Computed values

Formula & Space group & System & Functional & Remark & Result & expt. \\
\hline
tetragonal Ba2AsVN4 & P4mm & with the lattice vectors of Ba2SbVN4 & PBEsol & - & mean density of states in a window of roughly ±0.2 eV centred on EF 0.170 states/eV per atom & - \\
monoclinic MnAu3Mg & P2_1/m & - & HSE06 & - & mean density of states in a window of roughly ±0.2 eV centred on EF 0.276 states/eV per atom; spin polarisation in the vicinity of the Fermi level -7.76 %; maximum atom-resolved spin moment 4.519 Bohr magnetons & - \\
trigonal Au4Ga3Bi3 & P3m1 & - & r²SCAN+SOC & - & mean density of states in a window of roughly ±0.2 eV centred on EF 0.394 states/eV per atom & - \\
orthorhombic LaPtPd2Ga2 & Cmmm & ε_biax = -3.6% in the (010) plane, all other strains zero & PBEsol & - & mean density of states in a window of roughly ±0.2 eV centred on EF 0.446 states/eV per atom; strain energy 55.80 meV atom⁻¹; mean in-plane normal stress in the tension-positive convention -15.16 GPa & - \\
tetragonal ReCoIn & I4mm & - & HSE06 & - & mean density of states in a window of roughly ±0.2 eV centred on EF 0.402 states/eV per atom; spin polarisation in the vicinity of the Fermi level -16.15 %; maximum atom-resolved spin moment 1.184 Bohr magnetons & - \\
MgZr4N5 & Immm & +3% biaxial strain in the (001) plane & PBEsol & - & mean density of states in a window of roughly ±0.2 eV centred on EF 0.258 states/eV per atom; strain energy 32.05 meV atom⁻¹; mean in-plane normal stress in the tension-positive convention 14.20 GPa & - \\
tetragonal V2PdAg & P4/mmm & - & HSEsol & - & mean density of states in a window of roughly ±0.2 eV centred on EF 0.637 states/eV per atom; mean magnitude of the group velocity on the Fermi surface 4.084 10⁵ m/s; VRH shear modulus G 87.52 GPa; modulus of elasticity (Hill average) 229.8 GPa; elastic stiffness c11 273.4 GPa; elastic stiffness c12 224.0 GPa & - \\
tetragonal Fe2TlSe2 & I4/mmm & - & r²SCAN-L & - & mean density of states in a window of roughly ±0.2 eV centred on EF 0.412 states/eV per atom; spin polarisation in the vicinity of the Fermi level 41.74 %; maximum atom-resolved spin moment 2.713 Bohr magnetons & - \\
tetragonal Ni5InAs & P4/mmm & - & HSE06 & - & mean density of states in a window of roughly ±0.2 eV centred on EF 0.118 states/eV per atom & - \\
AlB2-type niobium diboride & P6/mmm & - & SG4 & - & mean density of states in a window of roughly ±0.2 eV centred on EF 0.339 states/eV per atom; mean magnitude of the group velocity on the Fermi surface 8.294 10⁵ m/s & - \\
tetragonal TiTa2Ge2 & P4/mbm & - & rMS-RPBEl & - & mean density of states in a window of roughly ±0.2 eV centred on EF 0.322 states/eV per atom & - \\
cubic TiCoCuNi & F-43m & - & revTPSS & - & mean density of states in a window of roughly ±0.2 eV centred on EF 0.892 states/eV per atom; mean magnitude of the group velocity on the Fermi surface 2.048 10⁵ m/s & - \\
tetragonal CaMn2P2 & I4/mmm & ε_biax = -1% in the (001) plane & TM & - & mean density of states in a window of roughly ±0.2 eV centred on EF 0.592 states/eV per atom; spin polarisation in the vicinity of the Fermi level -41.33 %; maximum atom-resolved spin moment 1.361 Bohr magnetons & unstrained CaMn2P2 (P-3m1): ordered moment = 4.2 μB (single crystal, for Mn, 6 K, single-crystal neutron diffraction) \\
tetragonal MgZrAg & P4/nmm & - & PBEsol+SOC & - & mean density of states in a window of roughly ±0.2 eV centred on EF 0.398 states/eV per atom & - \\
hexagonal RuAl3 & P6_3/mmc & ε_biax = +1% in the (11-20) plane & LDA & - & mean density of states in a window of roughly ±0.2 eV centred on EF 0.257 states/eV per atom & - \\
monoclinic Nb2BiN6 & C2/m & - & optB88-vdW & - & mean density of states in a window of roughly ±0.2 eV centred on EF 0.907 states/eV per atom & - \\
NbAu2Co & P4/mmm & - & optB86b-vdW+SOC & - & mean density of states in a window of roughly ±0.2 eV centred on EF 1.391 states/eV per atom; maximum atom-resolved spin moment 1.057 Bohr magnetons; largest magnitude of the atomic orbital moment μL 0.006 Bohr magnetons & - \\
monoclinic Sr3Zn4Si2 & C2/m & ε_biax = +1.5% in the (001) plane & PBEsol & - & mean density of states in a window of roughly ±0.2 eV centred on EF 0.447 states/eV per atom; strain energy 3.314 meV atom⁻¹; mean in-plane normal stress in the tension-positive convention 1.602 GPa & - \\
tetragonal PbSiP2 & I-42d & - & AM05 & - & mean density of states in a window of roughly ±0.2 eV centred on EF 0.024 states/eV per atom & - \\
orthorhombic Sr2Au3Ag4 & Fmmm & - & HSE12 & - & mean density of states in a window of roughly ±0.2 eV centred on EF 0.261 states/eV per atom & - \\
rhombohedral In2Sn5 & R-3m & - & MS-PBEl & doubtful & mean density of states in a window of roughly ±0.2 eV centred on EF 0.431 states/eV per atom & - \\
tetragonal Ta4RhIn & I422 & - & r2SCAN & - & mean density of states in a window of roughly ±0.2 eV centred on EF 0.905 states/eV per atom & - \\
monoclinic VNbCN & C2/m & P = 3 GPa & PBEsol & - & mean density of states in a window of roughly ±0.2 eV centred on EF 0.393 states/eV per atom & - \\
V2WSiGe5 & P1 & -2.4% uniaxial strain along [010] & r2SCAN & - & mean density of states in a window of roughly ±0.2 eV centred on EF 0.461 states/eV per atom; strain energy 7.797 meV atom⁻¹; applied uniaxial stress (σ > 0 for tension) -7.327 GPa & - \\
gamma-nickel & - & under uniaxial strain of -1.5% in the [111] direction & r2SCAN & - & mean density of states in a window of roughly ±0.2 eV centred on EF 1.295 states/eV per atom; mean magnitude of the group velocity on the Fermi surface 3.376 10⁵ m/s; spin polarisation in the vicinity of the Fermi level -78.15 %; maximum atom-resolved spin moment 0.734 Bohr magnetons; strain energy 2.841 meV atom⁻¹; applied uniaxial stress (σ > 0 for tension) -5.521 GPa & unstrained Ni (fcc, Fm-3m): ordered moment = 0.6 μB (for Ni, 0 K, neutron diffraction) \\
cubic Li2CdIn & F-43m & - & LAK & - & mean density of states in a window of roughly ±0.2 eV centred on EF 0.238 states/eV per atom; mean magnitude of the group velocity on the Fermi surface 11.71 10⁵ m/s & - \\
cubic Ca6Cd2N & Fm-3m & ε_biax = -0.5% in the (111) plane & HSE06 & - & mean density of states in a window of roughly ±0.2 eV centred on EF 0.579 states/eV per atom; strain energy 0.346 meV atom⁻¹; mean in-plane normal stress in the tension-positive convention -0.370 GPa & - \\
cubic CrCo3S4 & P-43m & ε_biax = +2% in the (001) plane & v2-sregTM & doubtful: the average over energy may be far from the value at the Fermi level itself, and can even change the other way & mean density of states in a window of roughly ±0.2 eV centred on EF 0.905 states/eV per atom & - \\
cubic Ir7Sn & Fm-3m & - & WC & - & mean density of states in a window of roughly ±0.2 eV centred on EF 0.818 states/eV per atom & - \\
infinite-layer CaCuO2 & - & - & r2SCAN & - & mean density of states in a window of roughly ±0.2 eV centred on EF 0.173 states/eV per atom; mean magnitude of the group velocity on the Fermi surface 6.811 10⁵ m/s & - \\
1T-palladium ditelluride & - & ε_biax = -1.5% in the (10-10) plane & r2SCAN & - & mean density of states in a window of roughly ±0.2 eV centred on EF 0.467 states/eV per atom; mean magnitude of the group velocity on the Fermi surface 6.525 10⁵ m/s; strain energy 2.946 meV atom⁻¹; mean in-plane normal stress in the tension-positive convention -1.231 GPa & - \\
tetragonal PdNiGe & P4/nmm & - & r²SCAN+rVV10 & - & mean density of states in a window of roughly ±0.2 eV centred on EF 0.158 states/eV per atom & - \\